Simulation summary

We ran PBEsol, at 300 K with vibrations on Li3Tl7 [P63mc] and found that its vibrationally corrected PBEsol equilibrium volume at 300 K is 24.83 A^3/atom.
We ran PBEsol, at 300 K with vibrations on MgIr2 [P63/mmc] and found that its vibrationally corrected PBEsol equilibrium volume at 300 K is 16.14 A^3/atom. Measurements on it find a volume of 16.17 Å³/atom (diffraction).
We ran PBEsol, at 300 K with vibrations on MgHfN2 [I41/amd] and found that its vibrationally corrected PBEsol equilibrium volume at 300 K is 11.18 A^3/atom.
When Co3OsSb12 [R-3] is calculated with PBEsol, at 300 K with vibrations, the vibrationally corrected PBEsol equilibrium volume at 300 K is 23.51 A^3/atom.
We ran PBEsol, at 300 K with vibrations on type-VII clathrate SrB3C3 and found that its vibrationally corrected PBEsol equilibrium volume at 300 K is 8.23 A^3/atom.
We ran PBEsol, at 300 K with vibrations on UPt4Ge12 [Im-3] and found that its vibrationally corrected PBEsol equilibrium volume at 300 K is 18.67 A^3/atom.
We ran PBEsol, at 300 K with vibrations on BeB2 [Cmcm] and found that its vibrationally corrected PBEsol equilibrium volume at 300 K is 7.70 A^3/atom.
We ran PBEsol, at 300 K with vibrations on YbRhIn4 [Pmma] and found that its vibrationally corrected PBEsol equilibrium volume at 300 K is 22.42 A^3/atom.
When Rh2Te3 [R-3c] is calculated with PBEsol, at 300 K with vibrations, the vibrationally corrected PBEsol equilibrium volume at 300 K is 22.64 A^3/atom.
We ran PBEsol, at 300 K with vibrations on SrPt2Cd4 [P42/mnm] and found that its vibrationally corrected PBEsol equilibrium volume at 300 K is 21.60 A^3/atom. As measured, it has a volume of 21.71 Å³/atom (293 K, diffraction).
We ran PBEsol, at 300 K with vibrations on YZn2Al6P8 [P3m1] and found that its vibrationally corrected PBEsol equilibrium volume at 300 K is 19.85 A^3/atom.
When TaP (tantalum phosphide) [I41md] is calculated with PBEsol, at 300 K with vibrations, the vibrationally corrected PBEsol equilibrium volume at 300 K is 15.53 A^3/atom.
We ran PBEsol, at 300 K with vibrations on Hf2Zr3Ir3H [P63/mcm] and found that its vibrationally corrected PBEsol equilibrium volume at 300 K is 16.92 A^3/atom.
When CaB2C4 [Amm2] is calculated with PBEsol, at 300 K with vibrations, the vibrationally corrected PBEsol equilibrium volume at 300 K is 11.33 A^3/atom.
We ran PBEsol, at 300 K with vibrations on ScZr [C2/m] and found that its vibrationally corrected PBEsol equilibrium volume at 300 K is 22.91 A^3/atom.
When Zr5Pb3Sb [P63/mcm] is calculated with PBEsol, at 300 K with vibrations, the vibrationally corrected PBEsol equilibrium volume at 300 K is 22.63 A^3/atom.
When Cu3Ge4As7 [C2] is calculated with PBEsol, at 300 K with vibrations, the vibrationally corrected PBEsol equilibrium volume at 300 K is 21.49 A^3/atom.
We ran PBEsol, at 300 K with vibrations on LuNiCu4 [F-43m] and found that its vibrationally corrected PBEsol equilibrium volume at 300 K is 13.44 A^3/atom.
We ran PBEsol, at 300 K with vibrations on AlB2 (aluminum diboride) [P6/mmm] and found that its vibrationally corrected PBEsol equilibrium volume at 300 K is 8.62 A^3/atom.
When Ir3Zn2Ge [P-3m1] is calculated with PBEsol, at 300 K with vibrations, the vibrationally corrected PBEsol equilibrium volume at 300 K is 13.64 A^3/atom.
When HfAl4C4 [P-3m1] is calculated with PBEsol, at 300 K with vibrations, the vibrationally corrected PBEsol equilibrium volume at 300 K is 11.73 A^3/atom.
We ran PBEsol, at 300 K with vibrations on Ca3Au3PbAs2 [P-62m] and found that its vibrationally corrected PBEsol equilibrium volume at 300 K is 22.23 A^3/atom.
When Ti2TcAl [Fm-3m] is calculated with PBEsol, at 300 K with vibrations, the vibrationally corrected PBEsol equilibrium volume at 300 K is 15.17 A^3/atom.
When Zr5CSb3 [P63/mcm] is calculated with PBEsol, at 300 K with vibrations, the vibrationally corrected PBEsol equilibrium volume at 300 K is 19.53 A^3/atom.